First-principles data

- Ni2AgSn [P63/mmc], on the lattice of Ni2InSn: DFT (r2SCAN) ρ(300 K) 13.7 μΩ·cm
- CdCuAg4 [C2/m]: r2SCAN+SOC formation energy 0.03 eV/atom
- Al3CuIr [I4mm, tetragonal]: hybrid DFT (HSE06) bulk modulus B 142 GPa
- InBiLaS4Cl [Cm, monoclinic]: DFT (PBEsol) orientationally averaged electronic relative permittivity ε_r,∞ 9.446, directionally averaged long-wavelength refractive index 3.073
- GeO2 [I41/amd, tetragonal]: DFT (r2SCAN) density ρ 5.602 g/cm^3, average nearest-neighbour interatomic distance 1.871 Å, lattice parameter along the a axis 3.706 Å, c 9.034 Å, shortest Ge nearest-neighbor distance 1.871 Å; vs measured: GeO2 (phase not stated): density = 4.25 g/cm³
- tellurobismuthite (Bi2Te3): PET-MAD-S 1.6+D3(BJ) (machine-learned potential) V/N 35.0 Å3/atom; vs measured: volume = 33.87 Å³/atom (diffraction)
- Nb2Ti [Cmcm, orthorhombic]: HISS calculated E_g 0.00 eV
- Pb3CdTe4 [Cmmm]: hybrid DFT (HSE06) (remark: doubtful: so small a gap may close between the k-points) calculated E_g 0.08 eV
- Cd2MgSe3 [Cmc21, orthorhombic], biaxially strained by +2% in the (001) plane, cell otherwise fixed: PET-OMAD-S (machine-learned potential) min. optical phonon freq. at Γ (imag. as negative) 37.46 cm-1
- CsO4I [I41/amd, tetragonal]: DFT-LDA (remark: doubtful) hole effective mass (harmonic mean over directions) 2.535 m0
- PdRuTi4 [P4/mmm, tetragonal], (001)-plane biaxial strain: -1%: PET-MAD-S 1.6 (machine-learned potential) V/N 15.6 Å3/atom
- CaZn [Cmcm]: DFT (PBEsol) electronic density of states near the Fermi level (within about 0.2 eV) 0.811 states/eV per atom, mean Fermi speed 4.470 10⁵ m/s
- Sc2PbSnO6 [R3], +2% biaxial strain in the (0001) plane: DFT (PBEsol) total energy per atom referenced to zero strain 9.320 meV/atom, average in-plane normal stress (+ tensile, − compressive) 5.708 GPa
- Mg2SiO4 [P-3m1, trigonal], under uniaxial strain of +3.6% in the [11-20] direction: r2SCANh calculated E_g^dir 6.386 eV; vs measured: unstrained Mg2SiO4 (forsterite, Pnma): band gap = 8.8 eV (298 K, approximate value)
- ZnSrBaAsSb [Pm, monoclinic]: hybrid DFT (HSE06) mean bond length at the Ba site for 2-fold coordination 3.196 Å, mean bond length at the Sr site for 2-fold coordination 3.062 Å
- SrRa3O4 [Cmmm, orthorhombic]: HISS+SOC calculated E_g 3.25 eV
- NiSrTeO6 [P312, trigonal], (0001)-plane biaxial strain: +2.4%: SevenNet-0+D3(BJ) (machine-learned potential) total energy per atom referenced to zero strain 8.777 meV/atom, average in-plane normal stress (+ tensile, − compressive) 4.319 GPa
- ordered Na0.5Li0.5VS2 [P-3m1, trigonal]: DFT (PBEsol) stiffness matrix element C13 39.22 GPa, stiffness matrix element C33 152.7 GPa, stiffness matrix element C44 50.61 GPa, Voigt-Reuss-Hill Poisson ratio ν_VRH 0.221, longitudinal sound speed in the polycrystalline material 6.747 km/s, transverse sound velocity v_t of the polycrystalline aggregate 4.039 km/s
- Ag2MgSiS4 [I-42m, tetragonal]: DFT (r2SCAN) hole effective mass (harmonic mean over directions) 1.154 m0
- SnHfSe2Te2 [P3m1, trigonal]: rVV10 electronic density of states near the Fermi level (within about 0.2 eV) 0.285 states/eV per atom, arithmetic mean of the Voigt and Reuss shear moduli 12.48 GPa, Hill-averaged Young's modulus 32.88 GPa, stiffness matrix element C11 71.71 GPa, stiffness matrix element C12 27.90 GPa, stiffness matrix element C13 15.04 GPa
- TiZrV2Si2 [I4mm]: DFT (PBEsol) electronic density of states near the Fermi level (within about 0.2 eV) 0.572 states/eV per atom, arithmetic mean of the Voigt and Reuss shear moduli 63.15 GPa, Hill-averaged Young's modulus 168.1 GPa, stiffness matrix element C11 200.4 GPa, stiffness matrix element C12 184.5 GPa, stiffness matrix element C13 96.67 GPa
- AsSBr [P21/m, monoclinic]: r2SCAN+D3(BJ) formation energy -0.41 eV/atom
- InSr2NaI5Br [P1, triclinic]: MACE-MPA-0 (machine-learned potential) transverse sound velocity v_t of the polycrystalline aggregate 1.123 km/s, Debye temperature Θ_D from the average sound velocity 105.6 K
- ordered SnS1.25Se0.75 [P3m1, trigonal]: rVV10 V/N 24.9 Å3/atom